First-principles data

Formula	Space group	experiment	Method	Formation energy from the elements [eV atom⁻¹]
α-Fe2O3	R-3c	formation enthalpy -824.2 kJ/mol	HSE06+D3	-1.8
B2 ZnLa	-	formation enthalpy -60 kJ/mol (give or take 0.053, at 298 K, by solution calorimetry in tin)	DFT (PBE)	-0.3
C40 TaSi$_{2}$	-	formation enthalpy -119.3 kJ/mol (298 K)	DFT (r2SCAN)	-0.5
LiCuNiF6	R3	-	r2SCAN+U	-2.2